PET-OMat-S (machine-learned potential) run on C₂GeSi₇ (space group Imm2, orthorhombic) finished: lowest optical phonon at the zone centre (negative if imaginary) = 100.4 cm⁻¹
LDA run on YSn (space group P21/m) finished: volume = 26 Å³ per atom
BLYP run on MgYIr₂Ga₂ (space group P-3m1, trigonal) finished: density of states within about 0.2 eV of the Fermi level = 0.298 states/eV per atom
HSE06 run on K2BaCd2O4 (space group C2/m) finished: mean distance from the K site to its 5 nearest neighbours = 2.832 Å
PBEsol run on Ti3Ge (space group Pm-3n) finished: Poisson's ratio (Hill average) = 0.309, longitudinal speed of sound in a polycrystal = 6.072 km/s, transverse speed of sound in a polycrystal = 3.191 km/s, elastic Debye temperature = 426.4 K
MACE-MPA-0 (machine-learned potential) run on Ti₆C₅ (space group C2/m, monoclinic) finished: volume = 11 Å³ per atom
r2SCAN run on Zr₅C₂N₃ (space group P-6m2, hexagonal) finished: density = 6.765 g/cm³, mean distance to the nearest neighbour = 2.330 Å, lattice constant a = 3.190 Å, lattice constant c = 14.54 Å, mean distance from the Zr site to its 6 nearest neighbours = 2.347 Å
PBEsol run on Ga₂AlBP₄ (space group Amm2, orthorhombic), -4.5% [010] uniaxial strain, lateral dimensions fixed finished: energy relative to the unstrained cell = 24.09 meV/atom, uniaxial stress, positive in tension = -9.892 GPa
BEEF-vdW run on LiIrO₂ (space group R-3m, rhombohedral) finished: volume = 10 Å³ per atom
r2SCAN run on Sr₂SnF₈ (space group C2/m, monoclinic) finished: theoretical smallest direct gap = 5.470 eV
GLLB-SC run on CSi₉ (space group I-4, tetragonal) finished: theoretical band gap = 1.4 eV
r2SCAN run on Cs₂LiInCl₆ (space group P-3m1, trigonal), uniaxial strain ε = -0.75% along [1-100] (remark: without LO-TO splitting) finished: highest zone-center phonon frequency = 342 cm⁻¹ [experiment: unstrained Cs2LiInCl6 (R-3m): highest zone-centre phonon 321 cm⁻¹ (powder, Raman)]
r2SCAN run on VW₂NbSi₄ (space group Pmm2, orthorhombic) finished: formation energy = -0.1 eV per atom
r2SCAN run on Mg₃BN₃ (space group P4/mmm, tetragonal), -1.5% (001) biaxial strain finished: energy relative to the unstrained cell = 4.577 meV/atom, mean in-plane stress, positive in tension = -4.732 GPa
PBEsol run on La4Ni3PtZn2 (space group Cm) finished: formation energy = -0.5 eV per atom
HSE06 run on AgMg₃Zn₂ (space group Amm2, orthorhombic) finished: lowest optical phonon at the zone centre (negative if imaginary) = 75.78 cm⁻¹
PBEsol run on InGaAs₂O₈ (space group C2, monoclinic) finished: formation energy = -1.4 eV per atom
r2SCAN run on half-Heusler MnCoTe, +3% [111] uniaxial strain, lateral dimensions fixed finished: net magnetic moment = 1.3 μB per atom
PBEsol run on Ga2AlPAs2 (space group P3m1), +1.5% biaxial strain in the (0001) plane, other dimensions held finished: theoretical band gap = 0.8 eV
MACE-MPA-0 (machine-learned potential) run on LaZnAl₃ (space group I-4m2, tetragonal) finished: lowest optical phonon at the zone centre (negative if imaginary) = 62.66 cm⁻¹
r2SCAN+D3(BJ) run on TaS₂ (space group R-3m, rhombohedral), sheared by +6.75% between the [11-20] and [1-100] axes finished: lowest optical phonon at the zone centre (negative if imaginary) = 218.8 cm⁻¹
rigid-ion Morse (force field) run on Sr2SiO4 (space group I4/mmm) finished: bulk modulus = 132 GPa
PBEsol run on scheelite-type CaMoO₄ finished: shear modulus (Hill average) = 36.48 GPa, Young's modulus (Hill average) = 95.32 GPa, elastic constant C11 = 144.5 GPa, elastic constant C12 = 65.41 GPa, elastic constant C13 = 49.25 GPa, elastic constant C33 = 126.9 GPa [experiment: shear modulus 39.9 GPa (powellite, single crystal, 298 K, isotropic average), Young's modulus 103 GPa, C11 144.7 GPa (tetragonal, single crystal, 298 K), C12 66 GPa (tetragonal 4/m, single crystal), C13 46.6 GPa (tetragonal, single crystal, 298 K), C33 126 GPa (single crystal, 293 K)]
HSE06 run on Cd3Zn4Se7 (space group R3) finished: lowest optical phonon at the zone centre (negative if imaginary) = 52.80 cm⁻¹
PET-OMat-S+D3(BJ) (machine-learned potential) run on Cd3Mg2Se5 (space group R3m), +1.2% shear strain between [1-100] and [11-20] finished: energy relative to the unstrained cell = 0.221 meV/atom, shear stress = 0.205 GPa
PET-OMat-S (machine-learned potential) run on TiAlH₆ (space group R-3, rhombohedral) (remark: doubtful: it relaxed to a cell whose proportions differ from the given one's by over 8%) finished: lowest optical phonon at the zone centre (negative if imaginary) = -175.3 cm⁻¹
r2SCAN run on HgBe3S2Se2 (space group Pmm2), +1.6% biaxial strain in the (001) plane finished: lowest optical phonon at the zone centre (negative if imaginary) = 31.52 cm⁻¹, mean electronic relative permittivity = 6.236, long-wavelength refractive index (mean over directions) = 2.497
PBEsol run on MgHg3Se3Te (space group P3m1) finished: volume = 30 Å³ per atom
PBEsol run on BeZnS₂ (space group Pmn2₁, orthorhombic) finished: bulk modulus = 86 GPa
PBEsol+D3(BJ) run on Li2BiSbSe4 (space group P2/m) (remark: doubtful: it includes the strain energy of another functional's geometry) finished: formation energy = -0.7 eV per atom
AM05 run on KNaYScSe₄ (space group P2/m, monoclinic) finished: mean electronic relative permittivity = 6.308, long-wavelength refractive index (mean over directions) = 2.512
r2SCAN run on KRbLi₂I₄ (space group Amm2, orthorhombic) finished: theoretical band gap = 4.5 eV